formula  symmetry  system  lab value  theory  remark  result
HfZr2Ir3  Immm  -  -  DFT (r2SCAN)  -  bulk modulus 205 GPa
CuGaSnS4  I-4  -  -  r2SCANh  -  theoretical least direct gap 2.03 eV; theoretical band gap with spin-orbit coupling 2.03 eV; density 4.11 g/cm³; energy above competing phases 30 meV/atom
Sm2ReO5  P4/n  -  -  DFT (r2SCAN)  4f moments left out  magnetic moment 0.0 μB per atom
Cd2Zn2SeS3  C2  -  -  r2SCAN+rVV10  -  shear modulus 23 GPa; Young's modulus 63 GPa
(310)-oriented RbSmSe4 surface  P4/nbm  -  -  r2SCAN+rVV10  -  surface energy 0.6 J/m²
NbCuSi2  P4/nmm  (102) surface  -  DFT (r2SCAN)  -  surface energy 2.1 J/m²
LiMnTiO4  P4322  -  -  r2SCAN+U  -  bulk modulus 122 GPa
anti-CdI2-type dititanium monoxide  P-3m1  -  -  DFT (r2SCAN)  -  product of λ and the phonons' mean square energy in r2SCAN 338 meV²; logarithmic mean energy of the phonons that couple 33.2 meV
ZnIn2GeN4  I-42m  -  -  DFT (r2SCAN)  -  magnetic moment 0.0 μB per atom
(331)-oriented HfTaRe2 surface  Fm-3m  -  -  DFT (r2SCAN)  -  work function 4.3 eV
Ra3CdO4  R-3c  -  -  TASK  -  theoretical excess of the least direct gap over the band gap in TASK 0.00 eV
Al3CrO6  R3  -  -  r2SCAN+U  -  volume 9 Å³ per atom
BaGdMo2N5  P4/mmm  -  -  DFT (r2SCAN)  -  density 7.66 g/cm³; energy above competing phases 40 meV/atom; cohesive energy 5.55 eV/atom; states at Fermi level 0.33 per eV per atom
Ca3Al2O6  I4/mmm  (001) surface  -  DFT (r2SCAN)  -  ionization energy 4.4 eV
pyrochlore yttrium dititanate  -  gap: G0W0  -  MPB, on r2SCAN with the gap of G₀W₀@r2SCAN  -  shortest wavelength at which a waveguide's dispersion is anomalous 611 nm
Li4CaP2  R-3m  -  -  DFT (r2SCAN)  -  volume 17 Å³ per atom
FePt5Ga2  Cmmm  -  -  DFT (r2SCAN)  the magnetic order is undecided  largest atomic moment 3.36 μB; magnetisation 0.00 T; size of the spin polarisation at Fermi level 0.00 %; lead of parallel spins over the best other order -7 meV per magnetic atom
ZrTi2Sb  P42/mmc  -  -  DFT (r2SCAN)  -  formation energy -0.4 eV per atom
YHf3N4  P63/mmc  (0001) surface  -  DFT (r2SCAN)  -  surface energy 2.1 J/m²
K6Ti2O7  P21/c  -  volume = 19.16 Å³/atom (diffraction)  DFT (r2SCAN)  -  volume 19 Å³ per atom
Bi2GeO5  Cmc21  -  volume = 14.46 Å³/atom (diffraction)  r2SCAN+rVV10  -  volume 14 Å³ per atom
SrCa2Ag4  Immm  -  -  DFT (r2SCAN)  -  shear modulus 17 GPa; Young's modulus 44 GPa
(310)-oriented Cd3AsCl3 surface  Pnma  -  -  r2SCAN+rVV10  -  surface energy 0.5 J/m²
PmHg2Te  Cmcm  -  -  r2SCAN+rVV10  -  formation energy -0.9 eV per atom